## ordered HgS0.8Se0.2 in R3m
PET-OMAD-S (machine-learned potential) results
bulk elastic modulus: 56 GPa

## rhombohedral GeSe in R3m
LDA results
bulk elastic modulus: 56 GPa
experimental value: GeSe (Pnma): bulk modulus = 37.9 GPa

## ZnO
PBEsol results
bulk elastic modulus: 146 GPa
experimental value: bulk modulus = 139 GPa (wurtzite, low-temperature limit)

## Hf2Zr2Ti3N7 in R3m
PET-OMAD-S (machine-learned potential) results
bulk elastic modulus: 249 GPa

## Sc2YN3 in Immm
PBE results
bulk elastic modulus: 181 GPa

## MgIn3 in Cmmm
SevenNet-0 (machine-learned potential) results
remark: doubtful: it relaxed to a cell whose proportions differ from the given one's by over 8%
bulk elastic modulus: 38 GPa

## Ge3As4 in Fd-3m
PET-OMAD-S (machine-learned potential) results
bulk elastic modulus: 66 GPa

## TiRu2Al in Fm-3m, on the lattice of TiNi2Al
r2SCAN results
bulk elastic modulus: 344 GPa

## ZrCuAl2 in P4/nmm
PBE results
bulk elastic modulus: 102 GPa

## wurtzite MgO
PET-OMAD-S (machine-learned potential) results
bulk elastic modulus: 115 GPa
experimental value: MgO (Fm-3m): bulk modulus = 160.3 GPa (isothermal)

## Cu6S4SeTe in P3m1
PBEsol results
bulk elastic modulus: 87 GPa

## Ni3Zn3GaAs in Amm2
PET-OMat-S (machine-learned potential) results
bulk elastic modulus: 114 GPa